DFT results

r²SCAN+rVV10 gives GeHfO$_6$Pb$_2$ [R3] a ρ$_{calc}$ of 8.04 g cm⁻³, a decomposition energy ΔE$_d$ (compound minus competing phases) of 83 meV atom⁻¹ and a cohesive energy of 5.57 eV/atom. HSE (33% exact exchange) defect energies in mass action gives SnS:Na ([Na] = 10^19.5 cm⁻³, growth temperature 650 °C, anion share 1) a log₁₀ of the valence-band hole concentration in cm⁻³ of 19.74, a log₁₀(compensating charge density/cm⁻³) of 15.63 and a supersaturation expressed as a chemical potential difference of -0.209 eV. HSE06 predicts that BaAs4O7 [P6/mmm] has a theoretical energy gap of 1.7 eV. r²SCAN+rVV10 gives Pm2SnI2 [R-3m] a volume per atom of 37 Å3/atom. PBEsol predicts that K$_2$O$_{15}$Tl$_{10}$U$_3$ [Cm] has a volume per atom of 19 Å3/atom. PBEsol predicts that Al2O3: α-Al2O3 with 1 F and 2 O added, in charge state −1, structure 56622f has an energy referenced to the starting point of -0.67 eV. In experiments on BiCuO8W2 (P1), the volume is 13.12 Å³/atom (diffraction). r²SCAN gives BiCuO$_8$W$_2$ [C2/c] a volume per atom of 14 Å3/atom. the study of a defect (r²SCAN, against HSE06's band edges) predicts that an interstitial H atom in PbSb2O6-type strontium metaantimonate [P$\bar{3}$1m] has an E$_f$(defect) at E$_F$ = (E$_V$ + E$_C$)/2 for the most favorable chemical potentials of -0.12 eV. r²SCAN predicts that the (0001) surface of Bi2GeTe4 [R-3m] has an ionisation energy of 5.4 eV. r²SCAN gives LaMg$_2$PdSi [I4/mmm] a magnetic moment of 0.1 μB per atom. r²SCAN predicts that the (10$\bar{1}$1) surface plane of GaIr$_3$La$_2$ [R$\bar{3}$m] has a surface energy per unit area of 1.4 J/m^2. PBEsol predicts that Au on 1-plane MgS on InP(110) has a log₁₀ of the areal density of midgap states of 13.69 per eV and cm², an interfacial work of separation of 1.33 J/m^2 and a Fermi-level pinning slope S of 0.49. r²SCAN+rVV10 gives the (001) surface plane of UO$_2$(O$_2$) (uranium tetroxide) [I4/mmm] a semilocal IP of 8.24 eV and an electron affinity χ from a semilocal functional of 7.46 eV. PBEsol gives PbPt$_2$Sn [P$\bar{6}$m2] a volume per atom of 21 Å3/atom. a fit to the RPA's screening (on r²SCAN's bands) gives BiBrCl$_6$ [C2] a reciprocal screening length of 1.17 Å⁻¹. r²SCAN+rVV10 predicts that the (010) surface plane of Ge$_2$La$_2$Os [Cmcm] has a surface energy per unit area of 0.7 J/m^2. RPBE gives Rh/Ir(111) under −2% strain at 180 °C a d-band centre position E$_d$ of -1.94 eV, a minimum exchange energy with the second layer of 0.03 eV and an adsorption energy per adsorbed CO of -1.57 eV. Experimentally, AlK2NaP2 (phase not stated) has a density of 2.1 g/cm³ (orthorhombic, X-ray density). r²SCAN gives AlK$_2$NaP$_2$ [Ibam] a ρ$_{calc}$ of 2.09 g cm⁻³, a decomposition energy ΔE$_d$ (compound minus competing phases) of -62 meV atom⁻¹ and a cohesive energy of 2.90 eV/atom. r²SCAN+rVV10 gives Bi$_2$O$_2$Te (bismuth oxytelluride) [I4/mmm] a ΔH$_f$ of -1.0 eV/atom. r²SCAN gives Sr2Ir5B4 [Fmmm] a ρ$_{calc}$ of 12.34 g cm⁻³, a decomposition energy ΔE$_d$ (compound minus competing phases) of 13 meV atom⁻¹, a cohesive energy of 6.46 eV/atom and a D(E$_F$) of 0.37 per eV per atom. r²SCAN predicts that Heusler Fe$_2$SiTi has a volume per atom of 11 Å3/atom. r²SCAN+rVV10 predicts that CaO$_2$Sr [R$\bar{3}$m] has a volume per atom of 15 Å3/atom. r²SCAN gives S$_2$Ta$_3$ [P2$_1$] a ρ$_{calc}$ of 10.58 g cm⁻³, a decomposition energy ΔE$_d$ (compound minus competing phases) of 34 meV atom⁻¹ and a cohesive energy of 6.80 eV/atom. r²SCAN gives CaGe$_2$LaRh$_2$ [P4/nmm] a magnetic moment of 0.0 μB per atom.